Simulation summary

- SnKAs (#186), under biaxial strain of +1% in the (101̄0) plane: DFT-PBEsol volume per atom 31 Å³ per atom; vs measured: unstrained SnKAs (P63mc): volume = 31.21 Å³/atom (diffraction)
- Al₃Y₂BN₆ (#146): DFT (r2SCAN) ΔHf -1.5 eV atom⁻¹
- Au₂AgCsSe₂ (#12), 33% unlike-species pairs, C2/m ordering: hybrid DFT (HSE06) volume per atom 35 Å³ per atom
- TiNiAl4 (F222): MACE-MPA-0 (machine-learned potential) lowest zone-center optical phonon frequency (negative if imaginary) -59.25 cm-1